Calculated properties

## Cu3 Nb1 Se1 Te3 (space group #160)
DFT-HSE06 results
theoretical energy gap: 1.61 eV

## yttrium dodecaboride (space group #225)
DFT-PBEsol results
cell volume per atom: 8.0 Å³ per atom
experimental value: volume 8.11 Å³/atom (diffraction)

## L12 CrPd3 (space group #221), biaxially strained by +1.6% in the (001) plane
DFT-r2SCAN results
cell volume per atom: 14.9 Å³ per atom

## Ba2 Bi1 Dy1 O6 (space group #225), under 4 GPa
DFT-r2SCAN results
theoretical energy gap: 0.00 eV

## Ca1 F5 Ga1 (space group #71)
r²SCANh results
theoretical minimum direct band gap: 8.025 eV

## stannite-type copper zinc silicon sulfide
DFT-HSE06 results
enthalpy of formation: -0.68 eV atom⁻¹

## Co3 Ni1 Si4 Ta2 (space group #115), at the lattice parameters of Hf2Co3NiSi4
vdW-DF-cx results
net magnetic moment μ: 0.07 μB per atom

## Co8 Nb1 Ta1 W2 (space group #156)
DFT-PBEsol results
electronic density of states near the Fermi level (within about 0.4 eV): 1.474 states/eV per atom
shear modulus (VRH average): 131.6 GPa
Hill Young's modulus E_H: 343.5 GPa
single-crystal elastic constant C11: 507.6 GPa
single-crystal elastic constant C12: 197.0 GPa
single-crystal elastic constant C13: 180.2 GPa

## K3ScH2F4 (space group C2/m)
DFT-HSE06 results
enthalpy of formation: -2.42 eV atom⁻¹

## C2H6N10O2 (space group #2)
PBEsol+D3 results
hole eff. mass (directional harmonic avg.): 3.223 m_e

## Cd2 Co2 La4 Zn1 (space group #6), biaxially strained by -3% in the (001) plane
MACE-MPA-0 (machine-learned potential) results
strain energy per atom: 10.17 meV atom⁻¹
average of the two in-plane principal stresses (tension taken as positive): -1.993 GPa

## HfMnCoPt (space group Pmmm), +1% biaxial strain in the (001) plane, other dimensions held
DFT-PBEsol results
net magnetic moment μ: 0.95 μB per atom